* gallium phosphide GaP, at a pressure of 3 GPa: PBE0@PBE calculated minimum direct energy gap 3.809 eV [experiment: GaP (F-43m) at ambient pressure: smallest direct gap = 2.74 eV]
* zinc tin oxide ZnSnO₃ (R32), at a pressure of 15 GPa: PBE0@PBE calculated minimum direct energy gap 4.253 eV [experiment: ZnSnO3 (R-3) at ambient pressure: optical gap = 3.7 eV (at an unstated temperature, by optical absorption)]
* CuAgB₂H₈ (P3m1): r2SCAN calculated minimum direct energy gap 2.808 eV
* Ga3AlN4 (P-43m), +1% uniaxial strain along [111], other dimensions held: HSE06@PBE calculated minimum direct energy gap 3.543 eV [experiment: Ga3AlN4 (alloy, P63mc): band gap = 3.95 eV (film, 106 nm, 300 K, spectroscopic ellipsometry)]
* scandium indium aluminum nitride Sc₃InAlN₅ (Cm): HSE03 calculated minimum direct energy gap 2.329 eV
* tungsten molybdenum selenide WMoSe₄ (Pmmn), under uniaxial strain of -3% in the [001] direction: LDA calculated minimum direct energy gap 0.952 eV [experiment: unstrained WMoSe4 (alloy, P63/mmc): smallest direct gap = 1.56 eV (optical absorption at room temperature)]
* CsLi6BiO6 (R-3m): PBEsol calculated minimum direct energy gap 1.438 eV
* Ge₃SiO₈ (R3̄), under uniaxial strain of +1.6% in the [11̄00] direction: PBEsol calculated minimum direct energy gap 1.469 eV